Simulation summary

| formula | space group | system | theory | result | experiment |
|---|---|---|---|---|---|
| CdIn2O4 | I41/amd, No. 141 | vanadium substituting for indium, substitution level 1/8 | r2SCAN | lattice parameter a 6.471 angstrom; cell length c 9.122 angstrom; average bond length at the dopant site (6 nearest neighbors) 2.046 angstrom; lattice volume change on a per-atom basis -1.925 % | - |
| CaO3 | Aea2, No. 41 | - | HSE06 | lattice parameter a 5.786 angstrom; unit-cell parameter b 6.054 angstrom; cell length c 5.612 angstrom; mass density 2.975 g/cm3; mean NN distance 1.670 angstrom; average bond length from Ca to its 12 closest atoms 2.659 angstrom | - |
| ScMnGe | I4/mmm | - | PBEsol | lattice parameter a 3.783 angstrom; cell length c 13.39 angstrom; mass density 5.981 g/cm3; mean NN distance 2.570 angstrom; minimum nearest-neighbour distance 2.487 angstrom | - |
| Hf4VC5 | R-3m | - | r2SCAN | lattice parameter a 3.223 angstrom; cell length c 39.21 angstrom | - |
| SrLu2O4 | I41/amd | - | r2SCAN | lattice parameter a 6.807 angstrom; cell length c 9.650 angstrom | - |
| La2PtCu3Al4 | P-4m2, No. 115 | point defect Cd_Al (site 2 of 3), substitution level 1/16 | r2SCAN | lattice parameter a 4.309 angstrom; cell length c 10.27 angstrom; average bond length at the dopant site (4 nearest neighbors) 2.637 angstrom; lattice volume change on a per-atom basis 0.788 % | - |
| Rh3Pd | P4/mmm, No. 123 | - | r2SCAN | lattice parameter a 2.705 angstrom; cell length c 7.662 angstrom; mass density 12.29 g/cm3; mean NN distance 2.672 angstrom; minimum nearest-neighbour distance 2.660 angstrom | - |
| InGa3As2Sb2 | Pmm2, No. 25 | - | r2SCAN | lattice parameter a 4.233 angstrom; unit-cell parameter b 8.520 angstrom; cell length c 6.023 angstrom | - |
| Nb5Te4 | I4/m, No. 87 | point defect Pb_Nb (12-fold site), substitution level 1/15 | r2SCAN | lattice parameter a 10.47 angstrom; cell length c 3.775 angstrom; average bond length at the dopant site (12 nearest neighbors) 3.010 angstrom; lattice volume change on a per-atom basis 3.931 % | - |
| Hf3Ni4Si2 | P31m, No. 157 | - | r2SCAN | lattice parameter a 6.272 angstrom; cell length c 3.778 angstrom | - |
| Sn2GeSi11 | Cm, No. 8 | point defect In_Sn (site 1 of 2), substitution level 1/6 | r2SCAN | lattice parameter a 6.852 angstrom; unit-cell parameter b 3.952 angstrom; cell length c 23.02 angstrom; average bond length at the dopant site (4 nearest neighbors) 2.526 angstrom; lattice volume change on a per-atom basis -0.217 % | - |
| MgCdS2 | P-4m2, No. 115 | point defect Al_Mg, substitution level 1/8 | r2SCAN | lattice parameter a 4.088 angstrom; cell length c 11.53 angstrom; average bond length at the dopant site (4 nearest neighbors) 2.296 angstrom; lattice volume change on a per-atom basis 0.341 % | - |
| ringwoodite (Mg2SiO4) | - | point defect Bi_Mg, dopant: Bi, 25% | HSE06 | lattice parameter a 8.810 angstrom; average bond length at the dopant site (6 nearest neighbors) 2.399 angstrom; lattice volume change on a per-atom basis 29.63 % | - |
| Sc2AgGa | Fm-3m, No. 225 | point defect Pb_Ga, substitution level 1/8 | r2SCAN | lattice parameter a 6.807 angstrom; average bond length at the dopant site (8 nearest neighbors) 3.037 angstrom; lattice volume change on a per-atom basis 1.595 % | - |
| CuNiIrS4 | Imma, No. 74 | point defect Mn_Ni, substitution level 1/4 | PBEsol | lattice parameter a 6.741 angstrom; unit-cell parameter b 6.931 angstrom; cell length c 9.568 angstrom; average bond length at the dopant site (6 nearest neighbors) 2.319 angstrom; lattice volume change on a per-atom basis 0.284 % | - |
| WSe2 | - | point defect In_W in a sheet, substitution level 1/12 | r2SCAN | lattice parameter a 3.368 angstrom; vertical distance between the top and bottom atoms 3.352 angstrom; average bond length at the dopant site (6 nearest neighbors) 2.710 angstrom; relative variation of the area per atom 3.238 % | - |
| WMoS4 | Cm, No. 8 | - | r2SCAN+D3(BJ) | lattice parameter a 12.45 angstrom; unit-cell parameter b 3.172 angstrom; cell length c 5.495 angstrom; mass density 6.312 g/cm3; mean NN distance 2.400 angstrom; angle between the a and c axes of the conventional cell 98.47 deg | - |
| Au2InAl3 | P-4m2, No. 115 | - | r2SCAN | lattice parameter a 4.345 angstrom; cell length c 6.173 angstrom | - |
| BaCaAu2As2 | P-3m1, No. 164 | - | PBEsol | lattice parameter a 4.457 angstrom; cell length c 8.347 angstrom; mass density 8.338 g/cm3; mean NN distance 2.809 angstrom; minimum nearest-neighbour distance 2.578 angstrom | - |
| Ti4PdAu | P4/mmm, No. 123 | - | r2SCAN | lattice parameter a 3.066 angstrom; cell length c 10.52 angstrom; mass density 8.310 g/cm3; mean NN distance 2.771 angstrom; average bond length from Ti to its 13 closest atoms 2.921 angstrom | - |
| TiCoAl | P63/mmc, No. 194 | - | r2SCAN | lattice parameter a 4.172 angstrom; cell length c 10.71 angstrom | - |
| Ta3Mo5 | P4/mmm, No. 123 | - | r2SCAN | lattice parameter a 6.404 angstrom; cell length c 3.197 angstrom | - |
| Cd2Sn2PSb3 | C2, No. 5 | point defect In_Sn, substitution level 1/8 | r2SCAN | lattice parameter a 14.09 angstrom; unit-cell parameter b 6.406 angstrom; cell length c 6.348 angstrom; average bond length at the dopant site (4 nearest neighbors) 2.760 angstrom; lattice volume change on a per-atom basis -0.306 % | - |
| güggenite (MgCu2O3) | - | point defect P_Mg, substitution level 1/8 | r2SCAN | lattice parameter a 4.046 angstrom; unit-cell parameter b 9.439 angstrom; cell length c 3.104 angstrom; average bond length at the dopant site (6 nearest neighbors) 1.745 angstrom; lattice volume change on a per-atom basis -0.829 % | - |
| Cs6OTe2 | P-3, No. 147 | point defect Sb_Te, substitution level 1/6 | r2SCAN | lattice parameter a 8.285 angstrom; cell length c 6.591 angstrom; average bond length at the dopant site (12 nearest neighbors) 4.111 angstrom; lattice volume change on a per-atom basis 0.681 % | - |
| Sr3Co2O4Cl2 | I4/mmm, No. 139 | - | r2SCAN | lattice parameter a 3.924 angstrom; cell length c 22.65 angstrom; mass density 4.910 g/cm3; mean NN distance 2.330 angstrom; minimum nearest-neighbour distance 1.972 angstrom | a = 4.007, c = 22.282 Å (298 K) |
| TiV4W | F-43m, No. 216 | point defect Hf_V, substitution level 1/16 | r2SCAN | lattice parameter a 7.062 angstrom; average bond length at the dopant site (6 nearest neighbors) 2.616 angstrom; lattice volume change on a per-atom basis 2.367 % | - |
| Ta2WCo9 | P4/mmm, No. 123 | - | r2SCAN | lattice parameter a 3.586 angstrom; cell length c 10.76 angstrom | - |
| MgHfTi2C | P4/mmm, No. 123 | - | r2SCAN | lattice parameter a 4.279 angstrom; cell length c 4.473 angstrom | - |
| MgScInS4 | Imma, No. 74 | - | HSE06 | lattice parameter a 7.524 angstrom; unit-cell parameter b 7.564 angstrom; cell length c 10.71 angstrom | - |
| In2ZrSe3 | P21/m, No. 11 | - | r2SCAN+rVV10 | lattice parameter a 8.128 angstrom; unit-cell parameter b 3.859 angstrom; cell length c 10.45 angstrom | - |
| Zn4S2SeTe | Pm, No. 6 | point defect Cl_S (site 1 of 2), (001) biaxial strain ε = -2.4% (a {10-10} plane of the underlying hexagonal structure), substituted fraction 1/8 | PBEsol | lattice parameter a 6.349 angstrom; unit-cell parameter b 3.866 angstrom; cell length c 7.165 angstrom; average bond length at the dopant site (4 nearest neighbors) 2.634 angstrom; lattice volume change on a per-atom basis 2.471 % | - |